Calculated properties

Nb₂PtS₆ (P1̄, triclinic), P1̄ ordering
functional: r2SCAN+D3(BJ)
theoretical band gap: 0.00 eV

C₂₄F₁₆N₂ (P2₁/c, monoclinic)
functional: HSE06+D3(BJ)
theoretical band gap: 2.48 eV

Ag₅V₂ (I4/mmm, tetragonal)
functional: GGA-PBEsol
density: 9.753 g/cm³
mean distance to the nearest neighbour: 2.715 Å
lattice constant a: 2.717 Å
lattice constant c: 29.59 Å
mean distance from the V site to its 12 nearest neighbours: 2.752 Å

LaYAl2O6 (Imm2), +1.6% uniaxial strain along [100], other dimensions held
functional: GGA-PBEsol
remark: doubtful
hole mass (harmonic mean over directions): 1.654 m_e

NiSr₂O₃F (P4/nmm, tetragonal)
functional: PET-OMat-S (machine-learned potential)
bulk modulus: 91 GPa

GaInAg₂Se₄ (P3̄m1, trigonal)
functional: WC
density of states within about 0.2 eV of the Fermi level: 0.096 states/eV per atom

HfSeI₂ (R3m, rhombohedral)
functional: GGA-PBEsol
remark: doubtful: it relaxed to a cell whose proportions differ from the given one's by over 8%
bulk modulus: 21 GPa

ZnAl2O4 spinel (Fd-3m), +0.5% uniaxial strain along [110]
functional: r2SCAN meta-GGA
mean electron effective mass: 0.37 m_e

La2Mo2C3 (C2/m)
functional: SCAN
remark: doubtful: it includes the strain energy of another functional's geometry
formation energy: -0.28 eV/atom

TiNb2Ge (Cmcm)
functional: r2SCAN meta-GGA
lattice constant a: 6.032 Å
lattice constant b: 9.426 Å
lattice constant c: 4.695 Å
density: 7.622 g/cm³
mean distance to the nearest neighbour: 2.732 Å

AgCo₃Ca₂ (R3̄m, rhombohedral)
functional: HSE06 hybrid DFT
theoretical band gap: 0.00 eV

Zn₄BeMgS₆ (Cm, monoclinic)
functional: GW (G0W0 from HSE06)
theoretical smallest direct gap: 4.515 eV

lithium niobate-type ZnGeO₃, 3 GPa
functional: HSE06 hybrid DFT
lattice constant a: 5.000 Å
lattice constant c: 12.98 Å
density: 6.593 g/cm³
mean distance to the nearest neighbour: 1.885 Å
shortest distance from Zn to its first shell of neighbours: 1.976 Å
longest distance from Zn to its first shell of neighbours: 1.976 Å

ZrCu₂Cs₂Te₄ (C222, orthorhombic)
functional: WC
hole mass (harmonic mean over directions): 0.841 m_e

C₆H₁₂Cl₂HgN₄S₃ (P1̄, triclinic)
functional: HSE06+D3
theoretical band gap: 3.38 eV

AlCuTa (Imma, orthorhombic)
functional: PBEsol+SOC
density of states within about 0.2 eV of the Fermi level: 0.553 states/eV per atom

ZnPtTaLi (F4̄3m, cubic)
functional: PET-OMat-S (machine-learned potential)
shear modulus (Hill average): 67.72 GPa
Young's modulus (Hill average): 177.9 GPa
elastic constant C11: 199.7 GPa
elastic constant C12: 138.8 GPa
elastic constant C44: 114.7 GPa
Poisson's ratio (Hill average): 0.314

KrF₂ (P4₂/mnm, tetragonal), 4 GPa
functional: r2SCAN+D4
volume: 16.9 Å³/atom

PbHgS2 (P4/mmm)
functional: r2SCAN meta-GGA
volume: 23.7 Å³/atom

Pd₉CoMn₂ (P4/mmm, tetragonal)
functional: GGA-PBEsol
net magnetic moment: 1.00 μB/atom

CrLiTe₂ (P3̄m1, trigonal), ferromagnetic alignment
functional: GGA-PBEsol
lattice constant a: 3.987 Å
lattice constant c: 6.450 Å
density: 5.877 g/cm³
mean distance to the nearest neighbour: 2.767 Å
observed: CrLiTe2 (P-3m1): a = 3.951, c = 6.62 Å (175 K, neutron powder diffraction)

AlTeS (P2₁/c, monoclinic), keeping the InTeS lattice
functional: PBEsol+D3(BJ)
density of states within about 0.4 eV of the Fermi level: 0.212 states/eV per atom

CsRbLa2O4 (P-6m2), -3% uniaxial strain along [1-100]
functional: r2SCAN meta-GGA
volume: 20.2 Å³/atom

Au₂Rh₂Ba₄CN (I4/mmm, tetragonal)
functional: r2SCAN meta-GGA
density: 7.655 g/cm³
mean distance to the nearest neighbour: 2.584 Å
lattice constant a: 8.138 Å
lattice constant c: 7.698 Å
mean distance from the Ba site to its 2 nearest neighbours: 2.877 Å

BaCu2O2 (I41/amd), -1% uniaxial strain along [100]
functional: GGA-PBEsol
theoretical smallest direct gap: 1.334 eV

Cd₅S₄Se (I4/m, tetragonal), -1% axial strain in the [001] direction
functional: TM
theoretical band gap: 0.36 eV

Al₅As₄Sb (Imm2, orthorhombic)
functional: DFT-LDA
mean electron effective mass: 0.32 m_e

ZnFeMnMo (F4̄3m, cubic), -3% equibiaxial strain in (001)
functional: MS2
remark: doubtful
volume: 13.3 Å³/atom

SnSi₅ (P3m1, trigonal)
functional: LAK
remark: doubtful: it includes the strain energy of another functional's geometry
formation energy: 0.16 eV/atom

SrLi₂GeSe₄ (I4̄2m, tetragonal), 2 GPa
functional: DFT-LDA
theoretical smallest direct gap: 0.959 eV

BiTh (R3̄m, rhombohedral), +2% axial strain in the [0001] direction
functional: HSE06 hybrid DFT
theoretical band gap: 0.00 eV

VScMg₂O₆ (R3, rhombohedral)
functional: GGA-PBEsol
remark: without LO-TO splitting
highest zone-center phonon frequency: 728 cm-1